Na3NO3Se [R3c] (on the lattice of Ag3NO3Se) was studied in vdW-DF-cx (remark: doubtful), where its hole mass (harmonic mean over directions) equals 5.927 m_e.

Within GGA-PBEsol, TaNb5Mo6 [Immm] (-1.5% biaxial strain in the (100) plane) is found to have a density of states within about 0.4 eV of the Fermi level of 0.660 states/eV per atom, an energy relative to the unstrained cell of 8.253 meV/atom and a mean in-plane stress, positive in tension of -5.196 GPa.

Mo₄NiGaS₈ [F4̄3m] (lattice parameters set to Cr₄NiGaS₈ values) was studied in r²SCAN, where its bulk modulus equals 129 GPa.

Cs₃NbO₈ [I4̄2m] was studied in GGA-PBEsol, where its formation energy equals -1.5 eV/atom.

Within r²SCAN, Mg₅MnPt₆ [Immm] (remark: not the ground state) is found to have a density of states within about 0.4 eV of the Fermi level of 0.229 states/eV per atom, a spin polarisation near the Fermi level of -7.43 %, a shear modulus (Hill average) of 65.74 GPa, a Young's modulus (Hill average) of 171.0 GPa, a largest spin moment on one atom of 4.207 μB and a Poisson's ratio (Hill average) of 0.300.

Within HSE12, BaHfS₃ [R3̄] is found to have a calculated band gap of 3.8 eV.

Measurements on LaSO (Cmce) find a = 13.215, b = 5.943, c = 5.938 Å (diffraction, on the paper's own axes). Within r²SCAN, LaSO [Cmce] is found to have a lattice constant a of 13.25 Å, a lattice constant b of 5.945 Å, a lattice constant c of 5.940 Å, a density of 5.310 g/cm³ and a mean distance to the nearest neighbour of 2.289 Å.

Within r²SCAN, RbCoC4O4 [I-4] (on the lattice of CsCoC4O4) is found to have a mean distance to the nearest neighbour of 1.408 Å and a mean distance from the Rb site to its 4 nearest neighbours of 2.986 Å.

Mn2Pd12BiSb [I4/mmm] (spins alternating (101) planes) was studied in r²SCAN, where its density equals 11.24 g/cm³ and its mean distance to the nearest neighbour equals 2.782 Å.

HfNbSe₄ [P3̄m1] was studied in rVV10, where its density of states within about 0.4 eV of the Fermi level equals 0.403 states/eV per atom, its shear modulus (Hill average) equals 25.30 GPa, its Young's modulus (Hill average) equals 62.43 GPa, its elastic constant C11 equals 113.7 GPa, its elastic constant C12 equals 24.69 GPa and its elastic constant C13 equals 14.00 GPa.

Within MACE-MPA-0 (machine-learned potential), ZnB₂GeO₆ [R3̄] is found to have an elastic constant C44 of 46.98 GPa, a Poisson's ratio (Hill average) of 0.288, a longitudinal speed of sound in a polycrystal of 7.555 km/s, a transverse speed of sound in a polycrystal of 4.120 km/s and an elastic Debye temperature of 655.2 K.

Within PBEsol+DMFT, V₅C₃P₂ [R3̄m] is found to have a largest lasting moment of a d shell in the paramagnet of 0.201 μB, a largest instantaneous moment of a d shell of 1.765 μB and a mass enhancement of the quasiparticles of 1.209.

Within LDA, Ga5AlP4As2 [Cm] (remark: doubtful: it includes the strain energy of another functional's geometry) is found to have a formation energy of -0.4 eV/atom.

Within PET-MAD-S 1.6+D3(BJ) (machine-learned potential), SrTiV2O8 [C2/m] (remark: without LO-TO splitting) is found to have a highest zone-center phonon of 938 cm-1.

Cd₃Be₂Se₄Te [R3m] was studied in GGA-PBEsol, where its lattice constant a equals 4.061 Å, its lattice constant c equals 51.56 Å, its density equals 5.404 g/cm³ and its mean distance to the nearest neighbour equals 2.455 Å.

Within PBEsol+SOC, TaRh [P4/nmm] is found to have a density of states within about 0.2 eV of the Fermi level of 0.901 states/eV per atom.

TaZn₇ [Fm3̄m] ([111] axis strained uniaxially by +3%) was studied in SCAN, where its calculated band gap equals 0.0 eV.

Au₄Pb [I4/m] was studied in PET-OMAD-S (machine-learned potential), where its volume equals 19 Å³/atom.

NbPtAg₃Pd [P1] was studied in SevenNet-0 (machine-learned potential), where its shear modulus (Hill average) equals 35.60 GPa, its Young's modulus (Hill average) equals 99.13 GPa, its highest zone-centre vibration of the computed cell equals 200.9 cm⁻¹, its energy relative to the Pm order equals 0.205 meV/atom, its Poisson's ratio (Hill average) equals 0.392 and its longitudinal speed of sound in a polycrystal equals 4.125 km/s.

W₂Ru₇Ir [P3m1] was studied in SevenNet-0 (machine-learned potential), where its lowest optical phonon at the zone centre (negative if imaginary) equals 21.23 cm⁻¹.

Within GGA-PBEsol, Sr₃MoO₆ [P2₁/c] (biaxially strained by -2% in the (100) plane) is found to have an energy relative to the unstrained cell of 5.213 meV/atom and a mean in-plane stress, positive in tension of -2.646 GPa.

C2H8IN [C2/m] (at 1.5 GPa) was studied in r²SCAN+D3(BJ), where its lowest optical phonon at the zone centre (negative if imaginary) equals 36.32 cm⁻¹.

P [R3̄m] ([0001] axis strained uniaxially by +1.2%) was studied in r²SCAN+D3(BJ), where its energy relative to the unstrained cell equals 0.223 meV/atom and its uniaxial stress, positive in tension equals 0.225 GPa.

K₂HgSnSe₄ [I4̄2m] was studied in LDA, where its hole mass (harmonic mean over directions) equals 0.835 m_e, its shear modulus (Hill average) equals 16.01 GPa, its Young's modulus (Hill average) equals 40.44 GPa, its elastic constant C11 equals 48.74 GPa and its elastic constant C12 equals 17.21 GPa.